Simulation summary

## ReSSe (P-6m2, hexagonal), at the lattice parameters of WSSe
DFT-LDA results
net spin moment: 0.0 Bohr magnetons per atom

## FeCoB2 (Pmc21)
SevenNet-l3i5 (machine-learned potential) results
atomic volume: 8 Å3/atom

## Ba2SrTi3O9 (P4/mmm), +1% uniaxial strain along [001]
GGA-PBE results
atomic volume: 13 Å3/atom

## ClO4PY4 (C2/m, monoclinic)
GGA-PBE results
theoretical density: 4.454 g/cc
avg. NN distance rNN: 2.357 Å
length of lattice vector a: 13.89 Å
unit-cell parameter b: 3.840 Å
lattice constant c: 7.885 Å
β angle of the conventional unit cell: 120.5 °

## Al2BiP (R3m, rhombohedral)
GGA-PBE results
remark: doubtful
electronic DOS in a window of about ±0.2 eV centered on the Fermi energy: 0.049 states/eV per atom

## Al2Ta (P6_222, hexagonal), at 12 gigapascals
GGA-PBEsol results
atomic volume: 15 Å3/atom

## As2CdSn (R3m, rhombohedral)
PBE+D3(BJ) results
atomic volume: 28 Å3/atom

## NbPSe10Ta2 (Pmm2, orthorhombic)
r²SCAN results
remark: doubtful: it includes the strain energy of another functional's geometry
formation energy per atom: -0.3 eV atom⁻¹

## BaCaTiO4 (I4mm)
LDA+U results
atomic volume: 13 Å3/atom

## ordered KBr0.5I0.5 (P4/mmm, tetragonal), shear strain of +6.75% between the [100] and [001] directions
GGA-PBE results
minimum optical phonon frequency ω_min at the Γ point (imaginary modes negative): 23.67 1/cm
average high-frequency dielectric constant: 3.023

## Br8CdNa6 (Fm-3m, cubic)
PET-OMAD-S (machine-learned potential) results
shear modulus (VRH average): 10.21 GPa
Hill-averaged Young's modulus: 25.51 GPa
elastic modulus C11: 35.14 GPa
elastic modulus C12: 7.87 GPa
elastic modulus C44: 8.40 GPa
Poisson's ratio νH in the Hill approximation: 0.249

## zincblende AlN
PBE+D3(BJ) results
atomic volume: 10 Å3/atom
measured: AlN (P63mc): volume 10.43 Å³/atom (diffraction)